Within HSEsol, NaBeP (space group P63/mmc) is found to have a V/N of 16.8 A^3/atom.
Cu3Mg(OH)6Cl2 (space group R-3m) was studied in r²SCAN+rVV10, where its V/N equals 10.3 A^3/atom. As measured, Cu3Mg(OH)6Cl2 (P-3m1) has a volume of 10.88 Å³/atom (293 K, diffraction).
LiAl(CN2)2 (space group R-3m) was studied in DFT-r2SCAN, where its V/N equals 9.7 A^3/atom.
Within DFT-r2SCAN, Sr2VN3 (space group C2/c) is found to have a V/N of 16.1 A^3/atom.
Within DFT-PBE, SmRu2SiP (space group P4/mmm) (nonmagnetic calculation) is found to have a V/N of 16.7 A^3/atom.
Within DFT-PBE, SmBS3 (space group Pna21) is found to have a V/N of 20.1 A^3/atom. Experiment gives SmBS3 (Pna21) a volume of 19.53 Å³/atom (298 K, diffraction).
MnCrO3 (space group Cc) was studied in DFT-r2SCAN, where its V/N equals 9.8 A^3/atom.
Within r²SCAN+U, Sr2FeO2(BO3) (space group P-421m) is found to have a V/N of 12.6 A^3/atom.